- MgSiN$_2$ (magnesium silicon nitride) (P3m1): SevenNet-l3i5 (machine-learned potential) bulk modulus 160 GPa; vs lab value: MgSiN2 (Pna21): bulk modulus 184 GPa (powder)
- Zn$_2$Hg$_2$S$_2$TeSe (Pm): Stillinger-Weber (force field) bulk modulus 69 GPa